compound, symmetry, system, functional, remark, result, expt.
intermetallic Ba₃Sn₂, "P4₃2₁2, No. 96", -, PET-OMAD-S (machine-learned potential), -, cell volume per atom 38.2 Å3/atom, -
HgZnSiTe₄, "I4̄, No. 82", -, MS2, -, me* 0.15 m₀, -
B2 RuGa, -, -, revTPSS, -, DOS within ~0.2 eV of EF 0.859 states/eV per atom; average Fermi velocity 4.957 10⁵ m/s; isotropically averaged Drude plasma energy 7.538 eV; orientationally averaged ρλ figure of merit 5.721 10⁻¹⁶ Ω m², -
intermetallic Fe₃Sn, "Fm3̄m, No. 225", -, DFT (PBE), -, magnetic moment per atom 1.65 μB per atom, "Fe3Sn (P63/mmc): net moment 1.7 μB/atom (at 2 K, by SQUID magnetometry, on a single crystal)"
intermetallic Mo₆Cr₇, "R3̄m, No. 166", -, MACE-MPA-0 (machine-learned potential), -, formation energy from the elements 0.09 eV per atom, -
Ge₂C, "P3m1, No. 156", -, DFT-LDA, -, DOS within ~0.2 eV of EF 0.159 states/eV per atom, -
LaIn₃B₄O₁₂, "R32, No. 155", -, DFT (PBE), doubtful, hole effective mass (harmonic mean over directions) 2.646 m₀, -
A15 Mo₃Ga, -, -1.5% uniaxial strain along [001], PET-OMat-S (machine-learned potential), -, cell volume per atom 15.1 Å3/atom, "unstrained Mo3Ga (Pm-3n): volume 15.06 Å³/atom (30 K, diffraction)"
beta-GaS, "P6₃/mmc, No. 194", on the lattice of GaSe, PBE0@PBE, -, computed band gap Eg 2.30 eV, unstrained GaS (P63/mmc): band gap 2.5 eV
lithium lead nitride (LiPbN), "P4₂/mmc, No. 131", -, DFT (r2SCAN), without LO-TO splitting, top zone-centre optical mode 750 1/cm, -
SiGe, P1, at 2.5 GPa, DFT (PBE), -, lowest Γ-point phonon frequency excluding acoustic modes (imaginary reported as negative) 81.24 1/cm, -
ordered Sb₂S₁.₅Se₀.₅Te, -, "2D sheet, -1.2% uniaxial strain in its plane, at right angles to a shortest lattice vector", DFT (PBEsol), doubtful, ionization potential 5.19 eV, -
Ta₂Nb₂VMoN₆, "P6̄, No. 174", -, TPSS, -, DOS within ~0.4 eV of EF 0.344 states/eV per atom, -
ordered SrZr₀.₅Ti₀.₅O₃, "Amm2, No. 38", -, WC, -, formation energy from the elements -3.44 eV per atom, -
ordered GaP₀.₂₅As₀.₇₅, "Amm2, No. 38", +2.4% uniaxial strain along [100], DFT (PBE), -, computed smallest direct gap 0.290 eV, "GaP0.25As0.75 (alloy, F-43m): band gap 1.72 eV (film, photoluminescence)"
intermetallic TiMo₇, "C2/m, No. 12", -1% uniaxial strain along [001], DFT-LDA, doubtful, strain energy per atom 1.312 meV/atom, -
intermetallic MnFeNi₆, "P4/mmm, No. 123", at 10 GPa, MEAM (force field), -, cell volume per atom 10.7 Å3/atom, -
YHF, F-43m, at 12 GPa, DFT (r2SCAN), -, lowest Γ-point phonon frequency excluding acoustic modes (imaginary reported as negative) 365.0 1/cm, -
intermetallic Rh₂Al₅, "P6₃/mmc, No. 194", +0.5% biaxial strain in the (10-10) plane, PET-MAD-S 1.6 (machine-learned potential), -, strain energy per atom 0.613 meV/atom; avg. in-plane stress (+ = tension) 1.249 GPa, -
Cd₃SSeTe, "P3m1, No. 156", -, DFT (PBEsol), -, formation energy from the elements -0.50 eV per atom, -
VCuI₂F, "P2/m, No. 10", on the lattice of VCuBr2F, DFT-LDA, -, highest spin magnetic moment among all atomic sites 2.664 μ_B, -
BiPFe₂O₆, "R3m, No. 160", spins ferromagnetic, DFT (PBEsol), -, unit cell dimension a 5.393 Å; lattice parameter c 14.28 Å; theoretical density 6.199 g/cm^3; mean nearest-neighbor separation 1.813 Å, -
LiMoP2O8, P21/c, -, DFT (PBE), -, unit cell dimension a 5.072 Å; lattice constant b 8.325 Å; lattice parameter c 8.111 Å; theoretical density 3.251 g/cm^3; mean nearest-neighbor separation 1.593 Å; conventional-cell β 119.2 deg, -
manganese sulfide (MnS), "P6₃/mmc, No. 194", -, HSE03, -, magnetic moment per atom 0.00 μB per atom, -
Ca₂FeSbO₆, "P2₁/m, No. 11", -, r²SCAN+rVV10, not the ground state, highest spin magnetic moment among all atomic sites 4.131 μ_B, -
NaAg4Cl5, C2/m, on the lattice of NaAg4Br5, DFT (PBE), -, mean nearest-neighbor separation 2.771 Å; mean distance d_avg of the 6 nearest atoms from the Cl site 2.940 Å, -
LiCuS, P63/mmc, +1% biaxial strain in the (0001) plane, DFT (PBEsol), -, me* 0.14 m₀, -
intermetallic Li₃Au, "Fm3̄m, No. 225", -, DFT (PBEsol), -, theoretical density 6.039 g/cm^3, -
InGaAsSb, R3m, -, DFT (PBEsol), -, formation energy from the elements -0.08 eV per atom, -
CaZrC4, P-1, +1.2% biaxial strain in the (001) plane, DFT (PBEsol), -, distance from Zr to its farthest first-shell neighbor 2.555 Å; out-of-plane strain normal to (001) -1.371 %, -
ScVAs₂Br₂, "Pm, No. 6", -, PBE+D3(BJ), -, unit cell dimension a 6.098 Å; lattice constant b 3.552 Å; lattice parameter c 6.313 Å; theoretical density 4.925 g/cm^3; mean nearest-neighbor separation 2.506 Å; conventional-cell β 90.59 deg, -
Ga3As2Sb, P3m1, -, MS2, -, cell volume per atom 24.8 Å3/atom, -